{"compound": "tetragonal γ-lithium aluminum oxide", "method": "revPBE+D3", "mean atomic volume [Å3/atom]": 10.3, "experimental value": "volume 10.43 Å³/atom (345 K, diffraction)"}
{"compound": "neodymium ditelluride (NdTe2)", "space_group": "P4/nmm, #129", "method": "vdW-DF3-opt2", "mean atomic volume [Å3/atom]": 30.3, "experimental value": "volume 29.30 Å³/atom (diffraction)"}